Ti3B6H (P31m) | DFT-r2SCAN | E_f: -0.84 eV/atom
Os₄AlSi₃ (I4/mmm) | DFT-r2SCAN | E_f: -0.41 eV/atom
Ag₂U₂O₇ (Imma) | DFT-r2SCAN | net magnetization: 0.00 μB/atom
ReRh₂Pt (P4mm) | DFT-PBEsol | E_f: -0.12 eV/atom
ThRhP (P6₃/mmc) | DFT-r2SCAN | theoretical density: 10.28 g/cm^3 | energy above the convex hull of competing phases: -40 meV per atom | E_coh per atom: 6.37 eV/atom | Fermi-level density of states: 0.34 per eV per atom
YPt₂ (Fd3̄m) | DFT-PBE | mean atomic volume: 19.0 Å^3/atom [experimental value: volume = 18.34 Å³/atom (diffraction)]
CsI₃ (R3̄m) | r2SCAN+rVV10 | E_f: -0.93 eV/atom [experimental value: CsI3 (Pnma): formation enthalpy = -361.9 kJ/mol, or -0.9377 eV/atom (298.15 K, National Bureau of Standards evaluation of measurements)]
ThTc₂Si₂ (I4/mmm) | DFT-r2SCAN | E_f: -0.69 eV/atom